DFT results

Within GGA-PBEsol, Zr₃SrO₆ [No. 155] is found to have a V/N of 13.0 Å3/atom.
Within GGA-PBEsol, Cu₇Mo₆ [No. 166] (under biaxial strain of +3% in the (0001) plane, other dimensions fixed) is found to have a density of electronic states g(E) within roughly 0.4 eV on either side of the Fermi level of 0.863 states/eV per atom, an energy difference ΔE with respect to the unstrained lattice of 34.76 meV per atom and a ⟨σ∥⟩ (tension positive) of 13.51 GPa.
Within optB88-vdW, an ultrathin sheet of Sn₂ZrHfSe₈ (uniaxial strain of +2.4% parallel to the shortest primitive vector) is found to have a work function φ of 6.17 eV.
InScN₂ [No. 156] (under biaxial strain of -1% in the (0001) plane) was studied in PET-OMAD-S (machine-learned potential), where its energy difference ΔE with respect to the unstrained lattice equals 2.177 meV per atom and its ⟨σ∥⟩ (tension positive) equals -2.353 GPa.
Within GGA-PBEsol, a sheet of PtSSe (+1% biaxial strain in its plane) is found to have an energy difference ΔE with respect to the unstrained lattice of 2.469 meV per atom and an average in-plane stress (tensile positive) of 1.023 N/m.
w-AlN (-0.5% axial strain in the [0001] direction) was studied in PBEsol+D3(BJ), where its electron effective mass equals 0.31 m_0.
MoTiSe₂Te₂ [No. 187] (under biaxial strain of +1.6% in the (0001) plane) was studied in PBE+D3(BJ), where its cell parameter a equals 3.463 angstrom, its c equals 13.20 angstrom, its D_calc equals 6.745 g/cm3, its average nearest-neighbour interatomic distance equals 2.656 angstrom, its shortest Ti–neighbor distance in the first coordination shell equals 2.742 angstrom and its maximum distance from Ti to its first-shell neighbors equals 2.742 angstrom.
An ultrathin sheet of TiHfSe₂Te₂ (uniaxial ΔL/L0 = -1.2% along the in-plane direction orthogonal to a shortest lattice vector) was studied in GGA-PBEsol, where its work function φ equals 5.04 eV.
Hg₃STe₂ [No. 156] (+1.5% axial strain along [0001] at fixed cross-section) was studied in PET-OMAD-S (machine-learned potential) (remark: without LO-TO splitting), where its highest optical phonon frequency at Γ equals 232 1/cm.
Within GGA-PBEsol, an ultrathin sheet of GeP (-1% in-plane biaxial strain) is found to have a harmonic mean of the directional hole effective masses of 0.347 m_0, an energy difference ΔE with respect to the unstrained lattice of 2.045 meV per atom and an average in-plane stress (tensile positive) of -1.030 N/m.
HfGe₂SiO₈ [No. 44] (at a pressure of 4 GPa) was studied in r²SCAN, where its cell parameter a equals 6.209 angstrom, its lattice parameter b equals 6.358 angstrom, its c equals 5.839 angstrom, its D_calc equals 6.914 g/cm3, its average nearest-neighbour interatomic distance equals 1.836 angstrom and its mean Hf-site bond distance (CN = 6) equals 2.020 angstrom.
Within WC, PdNi3 [Cmmm] is found to have a density of electronic states g(E) within roughly 0.2 eV on either side of the Fermi level of 1.645 states/eV per atom, an electron spin polarization in an energy window around EF of -78.56 % and a maximum atom-resolved spin moment of 0.743 Bohr magnetons.
Ba₃C [No. 193] was studied in RPBE, where its density of electronic states g(E) within roughly 0.2 eV on either side of the Fermi level equals 0.715 states/eV per atom.
SnRbCsI₆ [No. 216] was studied in GGA-PBE, where its heat of formation equals -1.04 eV per atom.
Within GGA-PBEsol, wurtzite BP [No. 186] (at a pressure of 10 GPa) is found to have a low-frequency dielectric constant of 9.5. In the lab, BP (cubic, F-43m) at ambient pressure shows a static permittivity of 11 (298 K).
Within GGA-PBEsol, NiPdSi₂ [No. 11] is found to have a V/N of 13.2 Å3/atom.
Within MACE-MPA-0 (machine-learned potential), NbScGe₂ [No. 31] (under biaxial strain of +1.5% in the (100) plane) is found to have an energy difference ΔE with respect to the unstrained lattice of 4.891 meV per atom and a ⟨σ∥⟩ (tension positive) of 2.856 GPa.
CsCl-type RbBr [No. 221] (+0.75% axial strain in the [110] direction) was studied in r²SCAN, where its theoretical band gap equals 4.80 eV. Experiment gives unstrained RbBr (Fm-3m) an optical gap of 6.6 eV (lowest absorption peak).
Within GGA-PBEsol, AlPdCuAg [No. 216] is found to have a lowest optical-branch frequency at the BZ center (negative for an imaginary mode) of 134.4 1/cm.
MgPbSeTe [No. 160] was studied in SevenNet-l3i5 (machine-learned potential), where its V/N equals 28.4 Å3/atom.
Au2In [P63/mmc] was studied in RPBE (remark: doubtful: it includes the strain energy of another functional's geometry), where its heat of formation equals -0.05 eV per atom.
Within PET-OMAD-S (machine-learned potential), GaAlSb2 [Cm] is found to have a V/N of 28.8 Å3/atom.
Nb3WSi8 [Immm] was studied in GGA-PBEsol (remark: doubtful: it includes the strain energy of another functional's geometry), where its heat of formation equals -0.53 eV per atom.
Within PBE+D3(BJ), In2PBr [R3m] (remark: without LO-TO splitting) is found to have a highest optical phonon frequency at Γ of 328 1/cm.